Simulation summary

When unstrained TiO2 (I41/amd) is measured, the volume is 11.35 Å³/atom (298 K, diffraction).
Task: estimate the RPBE result for anatase TiO2 [I41/amd, no. 141] ((110)-plane biaxial strain: -1%).
Answer: V/N 11.9 Å3/atom

Task: estimate the GGA-PBEsol result for α-LiBO2 (ε_[001] = -1.5%, uniaxial).
Answer: total (electronic + ionic) dielectric constant 5.4

Q: What does GGA-PBE give for Pt3Cd3SnSb [Pm, no. 6]?
A: The V/N is 21.4 Å3/atom.

Task: estimate the GGA-PBE result for Mn2PF [Pm, no. 6].
Answer: mass density 4.067 g/cc, mean distance to the closest neighbouring atom 2.157 Å, lattice parameter a 5.631 Å, b lattice parameter 3.323 Å, lattice constant c 7.002 Å and β (conventional cell) 95.05 degrees

Measurements on NdMn2Si2 (I4/mmm) find a volume of 16.80 Å³/atom (diffraction).
Task: estimate the PET-OMat-S (machine-learned potential) result for NdMn2Si2 [I4/mmm].
Answer: V/N 16.5 Å3/atom

Q: What does GGA-PBEsol give for NiW [P4/mmm] (on the lattice of NiFe)?
A: The magnetic moment is 0.00 μ_B/atom.

Task: estimate the BLYP result for MnFePt6 [P4/mmm, no. 123].
Answer: density of states within about 0.2 eV of the Fermi energy 0.849 states/eV per atom, spin polarization near the Fermi level 0.95 % and largest on-site spin moment 3.929 μ_B

Task: estimate the GGA-PBE result for ScAlNb2O8 [Cm, no. 8] (at the lattice parameters of LuAlNb2O8).
Answer: average electron effective mass 1.26 m0

Task: estimate the GFN1-xTB (tight binding) result for ordered Si0.5Ge0.5 [R3m, no. 160].
Answer: V/N 23.1 Å3/atom

Task: estimate the GGA-PBEsol result for CuNiSeTe [R3m].
Answer: mass density 7.992 g/cc, mean distance to the closest neighbouring atom 2.511 Å, lattice parameter a 3.650 Å, lattice constant c 17.76 Å and average distance from the Ni site to its 6 nearest neighbors 2.521 Å

Q: What does GGA-PBE give for ordered Hf0.875Zr0.125C [C2/m, no. 12]?
A: The V/N is 12.7 Å3/atom.

Task: estimate the GGA-PBEsol result for ScSi2NbO8 [I-4m2, no. 119].
Answer: direction-averaged hole mass mh (harmonic mean) 2.482 m0

Q: What does PET-OMat-S (machine-learned potential) give for Hg3Bi2 [P-3m1]?
A: The V/N is 30.2 Å3/atom.

Task: estimate the GGA-PBEsol result for Pb3HgSnS5 [I4mm] (at 4 GPa).
Answer: lattice parameter a 4.037 Å, lattice constant c 28.18 Å, mass density 7.965 g/cc, mean distance to the closest neighbouring atom 2.746 Å, min. S–1NN distance 2.636 Å and maximum first-shell bond length around sulfur 2.970 Å

Task: estimate the GGA-PBEsol result for ordered Ta0.75Nb0.25C [Pm-3m, no. 221] ((001) biaxial strain, ε∥ = +2.4%, ε⊥ = 0).
Answer: D(EF) 0.359 states/eV per atom

Q: What does GGA-PBE give for HfSe2 [P21/c, no. 14] ((100)-plane biaxial strain: -1%)?
A: The maximum first-shell bond length around hafnium is 2.798 Å and the (100) out-of-plane strain is 0.652 %.

Task: estimate the r²SCAN result for PtWSe4 [P2/m, no. 10].
Answer: density of states within about 0.2 eV of the Fermi energy 0.507 states/eV per atom

As measured, unstrained IrTe2 (C2) has a volume of 23.77 Å³/atom (100 K, diffraction).
Task: estimate the r²SCAN+D3(BJ) result for trigonal IrTe2 ((11-20)-plane biaxial strain: -1.5%).
Answer: V/N 23.8 Å3/atom

Q: What does PBE+D3(BJ) give for InGa3Se2S2 [P3m1] (at 4.5 GPa)?
A: The relative change in volume ΔV/V0 is -9.605 %.

Task: estimate the AM05 result for ordered In0.75Sc0.25N [P-43m, no. 215].
Answer: formation enthalpy -0.34 eV/atom

Q: What does r²SCAN give for CaPd2As2 [I4/mmm] (remark: doubtful: it includes the strain energy of another functional's geometry)?
A: The formation enthalpy is -0.79 eV/atom.

Q: What does DFT-LDA give for Ba2CaZr3O9 [Cmmm, no. 65] (at the lattice parameters of Ba2CaTi3O9)?
A: The calculated band gap is 3.23 eV.

Q: What does HSE06@PBE give for Ga2AlB3N6 [P3m1, no. 156]?
A: The calculated Eg (direct) is 4.064 eV.

Q: What does PET-OMat-S (machine-learned potential) give for Hf3NbN4 [C2/m] (-1.2% biaxial strain in the (010) plane)?
A: The V/N is 11.4 Å3/atom.

Experiment gives BaSnO3 (Pm-3m) a band gap of 3.1 eV (perovskite).
Task: estimate the PBE0@PBE result for cubic BaSnO3 [Pm-3m, no. 221].
Answer: calculated band gap 3.36 eV

Task: estimate the GGA-PBEsol result for NbMoN2 [R-3m, no. 166].
Answer: mass density 8.835 g/cc, mean distance to the closest neighbouring atom 2.167 Å, lattice parameter a 3.091 Å, lattice constant c 14.78 Å and average distance from the Nb site to its 6 nearest neighbors 2.172 Å

Task: estimate the optB88-vdW result for ordered Mo0.25W0.75S2 [Imm2, no. 44].
Answer: direction-averaged hole mass mh (harmonic mean) 0.648 m0

Experiment gives Fe (Im-3m) a Debye temperature of 467 K (bulk Fe, approximate value).
Task: estimate the PET-OMat-S (machine-learned potential) result for bcc Fe (initial space group Fmmm, No. 69).
Answer: Debye characteristic temperature from elastic data 464.4 K

Task: estimate the GGA-PBE result for HfGeZr2S8 [P-42m, no. 111].
Answer: V/N 20.0 Å3/atom

Experimentally, SnO2 (P42/mnm) has a band gap of 3.6 eV (n-type).
Task: estimate the GW (G0W0 from PBE) result for anatase-type SnO2.
Answer: calculated Eg (direct) 3.050 eV

Q: What does PET-MAD-S 1.6 (machine-learned potential) give for cubic RbMgF3?
A: The formation enthalpy is -3.57 eV/atom.

Q: What does r²SCAN+D3(BJ)-ATM give for K2S3 [Cmc21, no. 36] ((001)-plane biaxial strain: -3%)?
A: The strain energy Es is 6.656 meV atom⁻¹ and the direction-averaged in-plane stress σip (positive for tension) is -1.303 GPa.